With HSE06, we obtain for Li5ReN4 [Pmmn, #59] a calculated smallest direct gap of 4.09 eV.
With HSE06, we obtain for Cs2PdAs2 [Cmcm] a calculated smallest direct gap of 1.87 eV, a ρ_calc of 4.97 g/cm3 and an energy above the lowest-energy combination of other phases of -110 meV per atom.
With HSE06, we obtain for PuNbO4 [C2/c] a calculated smallest direct gap of 2.67 eV.
With HSE06, we obtain for CaPbTe2 [P4/mmm, #123] a calculated smallest direct gap of 1.39 eV.
Calculations on Sr2SnBi2 [Cmc21] with r2SCAN+rVV10 yield a calculated smallest direct gap of 0.43 eV.
With HSE06, we obtain for wurtzite-stannite Cu2ZnGeS4 a calculated smallest direct gap of 1.78 eV. When it is measured, the smallest direct gap is 2.38 eV (300 K, electrolyte electroreflectance).
Calculations on HgCdTe2 [R3m] with HSE06 yield a calculated smallest direct gap of 0.54 eV, a ρ_calc of 6.68 g/cm3 and an energy above the lowest-energy combination of other phases of 3 meV per atom.
Calculations on Hf2ZrGeO8 [I-42m, #121] with HSE06 yield a calculated smallest direct gap of 6.08 eV and a calculated electronic band gap E_g with SOC included of 5.99 eV.
Calculations on HgBeS2 [I-42d, #122] with HSE06 yield a calculated smallest direct gap of 2.53 eV.
With HSE06, we obtain for Na5Zr2F13 [C2/m, #12] a calculated smallest direct gap of 8.60 eV.
With HSE06, we obtain for Cu2HgSiTe3Se [Cm, #8] a calculated smallest direct gap of 0.82 eV, a ρ_calc of 6.33 g/cm3 and an energy above the lowest-energy combination of other phases of 15 meV per atom.
With r2SCANh, we obtain for scheelite-type BaWO4 [I41/a, #88] a calculated smallest direct gap of 6.22 eV, a calculated electronic band gap E_g with SOC included of 6.12 eV, a ρ_calc of 6.36 g/cm3 and an energy above the lowest-energy combination of other phases of -92 meV per atom. Experiment gives it a density of 6.4 g/cm³ (tetragonal).
Calculations on Tb2O2Te [I4/mmm, #139] with HSE06 (remark: 4f levels left out) yield a calculated smallest direct gap of 2.97 eV.
With r2SCAN, we obtain for AgZnGaSe3 [Cc] a calculated smallest direct gap of 0.89 eV.
With HSE06, we obtain for CuBe2GaSe4 [I-4, #82] a calculated smallest direct gap of 2.47 eV, a calculated electronic band gap E_g with SOC included of 2.37 eV, a ρ_calc of 5.00 g/cm3 and an energy above the lowest-energy combination of other phases of 19 meV per atom.
Calculations on In2Se2S [I41md, #109] with HSE06 yield a calculated smallest direct gap of 2.33 eV.